iron diselenide (FeSe2) (Cmce) / r2SCAN+rVV10 / formation energy: -0.24 eV/atom; vs experiment: FeSe2 (Pnnm): formation enthalpy -109 kJ/mol (give or take 0.052, at 298 K)
Ga10MnY2 (I4/mmm) / r2SCAN meta-GGA / formation energy: -0.35 eV/atom
CdMgNa4Pb2 (P-6m2) / r2SCAN meta-GGA / formation energy: -0.25 eV/atom
Br8CsK4Rb3 (R-3m) / r2SCAN+rVV10 / formation energy: -1.98 eV/atom
AgCuSe (Pnma) / r2SCAN meta-GGA / formation energy: -0.12 eV/atom
Cr4OF11 (P1) / r2SCAN+U / formation energy: -2.86 eV/atom
Fe2IrZn (P4/mmm) / r2SCAN meta-GGA / formation energy: -0.14 eV/atom
C7H5Br2NS (P21/c) / r2SCAN+rVV10 / formation energy: 0.05 eV/atom
BiGeSr4 (C2/c) / r2SCAN meta-GGA / formation energy: -0.73 eV/atom
CeCuNaTe3 (Cmcm) / r2SCAN+rVV10 / formation energy: -1.03 eV/atom
Mn2Co2Al7 (C2/m) / r2SCAN meta-GGA / formation energy: -0.30 eV/atom
C8H2ClIN2S2Se2 (Pc) / r2SCAN+rVV10 / formation energy: 0.29 eV/atom
C15H9BrCl2O (P21) / r2SCAN+rVV10 / formation energy: -0.04 eV/atom
Na3Y2NpS6 (C2/m) / r2SCAN meta-GGA / formation energy: -2.07 eV/atom
Ba3Sr6Ca (P21/m) / r2SCAN meta-GGA / formation energy: -0.04 eV/atom
As4HfNi2Pd2Ti2 (Pm) / r2SCAN meta-GGA / formation energy: -0.79 eV/atom